DFT results

SnGe5 (Imm2, orthorhombic) (+2.4% biaxial strain in the (100) plane, other dimensions held) was studied in GGA-PBEsol, where its DOS near EF (about ±0.2 eV) equals 0.058 states/eV per atom, its E_strain equals 12.46 meV per atom and its mean in-plane normal stress in the tension-positive convention equals 3.259 GPa.

Within SevenNet-l3i5 (machine-learned potential), GaSbTe3 (Immm, orthorhombic) (remark: without LO-TO splitting) is found to have a maximum zone-center phonon frequency (no LO-TO splitting) of 127 cm-1.

When GaP (P63mc) is measured, the band gap is 2.19 eV (nanostructure, film, 10 K, photoluminescence excitation). Within GW (G0W0@PBE), wurtzite GaP (P6_3mc, hexagonal) is found to have a calculated direct band gap of 2.162 eV.

Within GGA-PBEsol, SnGeSi2O8 (C2, monoclinic) is found to have a unit-cell parameter a of 7.137 Å, a lattice parameter b of 7.122 Å, a c lattice constant of 7.250 Å, a density of 3.385 g/cm3, a mean NN distance of 1.668 Å and a conventional-cell β of 90.00 °.

WHfO5 (Pm, monoclinic) was studied in PET-OMat-S (machine-learned potential), where its incompressibility equals 118 GPa.

orthorhombic Ti2La2O7 (Cmc2_1, orthorhombic) (+2.4% shear strain between [010] and [100]) was studied in r²SCAN (remark: doubtful), where its hole conductivity effective mass (directional harmonic mean) equals 3.534 m₀.

Within EAM (force field), AlPt2 (P6_3/mmc, hexagonal) (remark: doubtful: it relaxed to a cell whose proportions differ from the given one's by over 8%) is found to have a G_VRH of 17.58 GPa, a Hill-averaged Young's modulus of 50.81 GPa, a Voigt-Reuss-Hill Poisson ratio ν_VRH of 0.446, a longitudinal sound velocity vl (polycrystalline) of 3.459 km s⁻¹, an isotropic aggregate VS of 1.084 km s⁻¹ and a Debye temperature derived from elastic moduli of 147.6 K.

Within GGA-PBE, Ge3Si3N8 (R3, rhombohedral) (remark: doubtful: it includes the strain energy of another functional's geometry) is found to have a ΔEf of -0.41 eV/atom.

AlScN2 (P4/mmm, tetragonal) (-1% biaxial strain in the (110) plane) was studied in PET-OMat-S (machine-learned potential), where its volume equals 10.1 Å^3/atom.

Within GGA-PBEsol, NbWSi4 (Amm2) (+1.2% biaxial strain in the (010) plane) is found to have a volume of 14.3 Å^3/atom.

Within r²SCAN, WP (P6_3mc, hexagonal) is found to have a DOS near EF (about ±0.2 eV) of 0.611 states/eV per atom and a mean Fermi speed of 4.627 10⁵ m/s.

Sc2YLaO6 (Cm, monoclinic) (+2.25% uniaxial strain along [100], other dimensions held) was studied in HSE, where its calculated energy band gap equals 4.79 eV.

In the lab, MnS (F-43m) shows a volume of 21.95 Å³/atom (diffraction). Within GGA-PBE, MnS (P6_3/mmc, hexagonal) (remark: not the ground state) is found to have a volume of 16.3 Å^3/atom.

CuSrOS (Cmcm, orthorhombic) was studied in GGA-PBEsol, where its ΔEf equals -1.40 eV/atom.

InAl2N3 (Cmc21) (-2% biaxial strain in the (001) plane) was studied in r²SCAN, where its hole conductivity effective mass (directional harmonic mean) equals 0.759 m₀, its E_strain equals 12.96 meV per atom and its mean in-plane normal stress in the tension-positive convention equals -8.751 GPa.

InScN2 (P-3m1, trigonal) was studied in GGA-PBE, where its calculated energy band gap equals 0.71 eV.

Within PBE+U, ZnMn3Li4O8 (C2/m, monoclinic) is found to have a volume of 9.4 Å^3/atom.

Sn2Zn2S3Se (Pm, monoclinic) was studied in GGA-PBEsol, where its ΔEf equals -0.46 eV/atom.

Hf3N4 (Fd-3m) was studied in GGA-PBEsol (remark: without LO-TO splitting), where its maximum zone-center phonon frequency (no LO-TO splitting) equals 814 cm-1.

Within GGA-PBE, Sn2PbMg2S5 (I4/mmm, tetragonal) is found to have a volume of 23.0 Å^3/atom.

Ti2LaKO6 (Amm2, orthorhombic) was studied in GGA-PBE, where its CBM effective mass equals 1.01 m₀.

Within GFN1-xTB (tight binding), WSSe (P-6m2, hexagonal) (-1% biaxial strain in the (0001) plane) is found to have a volume of 17.6 Å^3/atom.

Within MACE-MPA-0 (machine-learned potential), GaSc2YN4 (C2/m, monoclinic) (-2.4% uniaxial strain along [001]) is found to have a volume of 12.1 Å^3/atom.

Within GGA-PBE, FeMnMo4B4 (P4/m, tetragonal) is found to have a magnetic moment per atom of 0.41 Bohr magnetons per atom.